Calculated properties

According to r2SCAN+rVV10, tetragonal Rb$_2$AgBiBr$_6$ (I4/m) (remark: without LO-TO splitting) has a top optical phonon of 173 cm-1.
At the HSE06 level, triclinic Na$_3$Sc(BO$_3$)$_2$ (P-1) shows a calculated band gap of 5.49 eV.
According to r2SCAN, tetragonal TlSeH (P4/nmm) has a hole mass in the heaviest direction of 2.73 mₑ, a holes' distance to the next band at their edge of 0.00 eV, an electrons' least distance to the next band, among the states near their edge of 0.41 eV, a holes' least distance to the next band, among the states near their edge of 0.00 eV, a distance from the electrons' edge to the other spin's of 0.00 eV and a distance from the holes' edge to the other spin's of 0.00 eV.
At the r2SCAN level, Li7Ge2VO10 (Cm) shows a calculated band gap of 4.45 eV.
At the r2SCAN level, tetragonal TlInSe$_2$ shows a calculated band gap of 1.04 eV. As measured, TlInSe2 (I4/mcm) has a band gap of 1.2 eV (indirect).
At the isotropic Eliashberg theory in r2SCAN level, tetragonal CaLaBi (I4/mmm) shows a superconducting temperature by isotropic Eliashberg theory in r2SCAN of 0.0 K.
According to r2SCAN, clinopyroxene-type LiVO$_3$ has an electronic permittivity of 3.66, a lowest optical vibration at Γ of -36 cm⁻¹ and a highest vibration at Γ, with the longitudinal shift of 1042 cm⁻¹.
According to r2SCAN, YScAu2Ge2 (P3m1) has a density of 9.42 g/cm³, an energy above competing phases of 3 meV/atom, a cohesive energy of 4.64 eV/atom and a states at Fermi level of 0.14 per eV per atom.
At the r2SCAN+rVV10 level, rhombohedral TlSnTeBr (R3m) shows an energy of formation of -0.58 eV/atom.
At the r2SCAN level, BiKF4 (#166) shows a net moment of 0.00 μB/atom.
At the vdW-DF3-opt2 level, trigonal TlInS (P31m) shows a volume of 27.6 Å³/atom.
At the r2SCAN+rVV10 level, orthorhombic Cd$_2$(BF$_4$)As (P2$_1$2$_1$2$_1$) shows a net moment of 0.00 μB/atom.
According to HSE06, monoclinic ScNbO$_3$F$_2$ (Pc) has a calculated least direct gap of 4.77 eV.
According to PBE, tetragonal Hf$_2$RuPtAs$_2$ (P-4m2) has a density of 11.50 g/cm³, an energy above competing phases of 73 meV/atom, a cohesive energy of 5.97 eV/atom and a states at Fermi level of 0.04 per eV per atom.
According to r2SCAN+rVV10, tetragonal LaBiOS$_2$ (P4/nmm) has a calculated band gap of 1.02 eV. Experimentally, LaBiOS2 (P4/nmm) has a band gap of 1.1 eV (layered BiS2-type, ceramic, 300 K, ultraviolet photoemission).
At the r2SCAN+D4 level, monoclinic Cd(OH)$_2$ shows a net moment of 0.00 μB/atom.
At the r2SCAN level, monoclinic LiAl(CN$_2$)$_2$ (C2/m) (remark: without LO-TO splitting) shows a top optical phonon of 2173 cm-1.
According to HSE06, KBi(IO3)4 (Pnc2) has a calculated least direct gap of 4.14 eV and a calculated band gap with spin-orbit coupling of 3.65 eV.
At the r2SCAN level, tetragonal Zr$_4$RhCu (P4/mcc) shows a density of 7.54 g/cm³, an energy above competing phases of 28 meV/atom, a cohesive energy of 5.70 eV/atom and a states at Fermi level of 1.16 per eV per atom.
At the r2SCAN level, orthorhombic TaOsGe (Pnma) shows a density of 15.85 g/cm³, a cohesive energy of 6.89 eV/atom and a states at Fermi level of 0.58 per eV per atom.
At the scattering in proportion to the density of states in r2SCAN with spin-orbit coupling level, hexagonal Li3P (P63/mmc) (temperature: 600, doping: 20) shows a Seebeck coefficient with 10²⁰ electrons per cm³ at 600 K, with scattering in proportion to the density of states of -88 μV/K and a Seebeck coefficient with 10²⁰ holes per cm³ at 600 K, with scattering in proportion to the density of states of 226 μV/K.
At the r2SCAN level, layered trirutile LiNbMoO$_6$ shows a density of 4.80 g/cm³, an energy above competing phases of 7 meV/atom and a cohesive energy of 5.89 eV/atom.
At the r2SCAN level, beta-tin-type InSb (I-4m2) shows a volume of 27.6 Å³/atom. In experiments on InSb (F-43m), the volume is 33.85 Å³/atom (diffraction).
At the PET-OMAD, harmonic (on a structure that the potential relaxed and DFT didn't) level, Pt2HgTe (P-6m2) (element: Te) shows a lowest optical phonon at Γ (negative if imaginary) by a learned potential of 87 cm⁻¹, a highest phonon at Γ without the LO shift by a learned potential of 173 cm⁻¹, a lowest phonon among the waves that double the cell (negative if imaginary) by a learned potential of 33 cm⁻¹, a most imaginary phonon (negative, or 0 if there is none) by a learned potential of 0 cm⁻¹, a top of the phonon spectrum by a learned potential of 187 cm⁻¹ and a mean phonon frequency by a learned potential of 101 cm⁻¹.